DFT results

Cs2ClBr (R-3m) by GW (G0W0@PBE) => calculated Eg (direct) 6.968 eV
ZrPbO3 (Amm2) by AM05 (remark: doubtful: it includes the strain energy of another functional's geometry) => energy relative to the Pnma phase 8.62 meV per atom
cubic MoPbO3, under 2 GPa pressure by DFT (PBEsol) => average volume per atom 12.4 A^3/atom
Mo (Im-3m) by DFT-LDA => single-crystal elastic constant C44 108.6 GPa, Poisson's ratio (Hill) 0.307, polycrystalline P-wave velocity 6.597 km/s, polycrystalline transverse sound velocity 3.480 km/s, Debye temperature ΘD from the average sound velocity 469.8 K [measured: C44 106.8 GPa (single crystal, 300 K, adiabatic), Poisson's ratio 0.32, longitudinal speed of sound 6250 m/s (bcc), transverse speed of sound 3.35 km/s (polycrystal, 295 K), Debye temperature 450 K (calorimetric, low-temperature limit)]
B2PN, ultrathin sheet, uniaxial strain εxx = -0.8%, x ∥ shortest lattice vector by HSE06 hybrid DFT => E_vac − E_CBM 2.75 eV
Al2Cu (P-3m1), +3% biaxial strain in the (11-20) plane by DFT (PBEsol) => frequency of the lowest Γ-point optical mode (negative values denote imaginary frequencies) 139.5 1/cm
HfSiO4 (Pmmm), under 5 GPa pressure by HSE06@PBE => calculated VBM–CBM gap 3.92 eV [measured: HfSiO4 (amorphous) at ambient pressure: band gap 6.0 eV]
α-cristobalite SiO2 (P41212), at 3 GPa by PET-OMat-S (machine-learned potential) => average volume per atom 13.1 A^3/atom [measured: SiO2 (P41212) at ambient pressure: volume 14.11 Å³/atom (10 K, diffraction)]
NbSiC2 (P6_3mc), under 6 GPa pressure by DFT (PBE) => total density of states (TDOS) at EF 0.448 states/eV per atom
GeSi2 (Cm), +2% strain along the [100] axis, no transverse cell relaxation by PET-MAD-S 1.6 (machine-learned potential) => strain energy 4.103 meV per atom, σ (uniaxial, tension positive) 3.120 GPa
Ga4YN5 (C2/m) by DFT (PBEsol) (remark: without LO-TO splitting) => highest optical phonon frequency at Γ 669 1/cm
ScTaO4 (P-1) by DFT (PBEsol) => average volume per atom 10.8 A^3/atom
Al2YLaO6 (I-42m), +1.6% uniaxial strain parallel to [100] by DFT (PBEsol) => average volume per atom 10.5 A^3/atom
VMn3Na2O8 (R-3m) by r2SCAN meta-GGA => calculated VBM–CBM gap 0.00 eV
Ga4TeSe3 (P3m1), -0.75% uniaxial strain parallel to [1-100] by PBE+D3(BJ) => me* 0.09 m₀
NbHfPb2O6 (R3m), under 9 GPa pressure by DFT (PBE) => average volume per atom 13.3 A^3/atom
WGeSi (I4mm), under 3 GPa pressure by r2SCAN meta-GGA => ΔV/V0 -1.378 %
face-centered cubic Er, -0.8% uniaxial strain parallel to [001] by DFT (PBEsol) => net spin moment 2.19 Bohr magnetons per atom [measured: unstrained Er (phase not stated): saturation moment per atom 9.1 μB (at ~0 K, easy axis 30° to c)]
TiTa2NbO8 (Imm2) by r2SCAN meta-GGA => DOS near EF (about ±0.4 eV) 0.374 states/eV per atom, DOS spin polarization near EF 35.27 %, max. atomic spin moment ms 0.538 μB
TiPbO2Se (P4mm) by DFT (PBEsol) (remark: doubtful) => ε(0) 74.9
Al3GaInP5 (Imm2), biaxial ε∥ = -1.2%, (010) plane by PET-OMat-S (machine-learned potential) => strain energy 3.127 meV per atom, mean in-plane stress (negative in compression) -1.922 GPa
SnAgAuPd (R-3m) by r2SCAN meta-GGA => DOS near EF (about ±0.2 eV) 0.316 states/eV per atom
MoTiNa2O6 (R3), biaxially strained by +3% in the (0001) plane, cell otherwise fixed by rev-vdW-DF2 => me* 1.56 m₀
cubic AlSb by DFT-LDA => energy relative to the P1 phase -271.1 meV per atom
Cu2FI (P3m1) by PBE+D3(BJ) => calculated VBM–CBM gap 0.00 eV
Pb4Se3Te (P4mm) by r2SCAN+rVV10 => me* 0.17 m₀
Hf3MoC4 (R-3m), +0.75% biaxial strain in the (0001) plane by DFT (PBEsol) => DOS near EF (about ±0.2 eV) 0.221 states/eV per atom, strain energy 2.285 meV per atom, mean in-plane stress (negative in compression) 4.129 GPa
Mg3Zn2O5 (C2/m), -3% uniaxial strain along [001] by rigid-ion Morse (force field) => average volume per atom 9.2 A^3/atom
Co3RhFe4 (P4/mmm), biaxially strained by -3.6% in the (001) plane, cell otherwise fixed by DFT (PBEsol) => DOS near EF (about ±0.2 eV) 0.876 states/eV per atom, DOS spin polarization near EF -56.65 %, max. atomic spin moment ms 2.702 μB, strain energy 47.47 meV per atom, mean in-plane stress (negative in compression) -19.85 GPa
spinel Al2MgS4, biaxial ε∥ = +1%, (001) plane by MACE-MPA-0 (machine-learned potential) => strain energy 1.043 meV per atom, mean in-plane stress (negative in compression) 0.858 GPa
Zn2SSe (P3m1), biaxial ε∥ = +0.75%, (0001) plane by Stillinger-Weber (force field) => strain energy 1.008 meV per atom, mean in-plane stress (negative in compression) 1.002 GPa
HgCdS2 (P3m1) by DFT (PBEsol) => mass density 6.216 g/cm³, mean NN distance 2.537 Å, lattice constant a 4.148 Å, lattice parameter c 13.52 Å, avg. NN distance at the Hg site (4 neighbors) 2.546 Å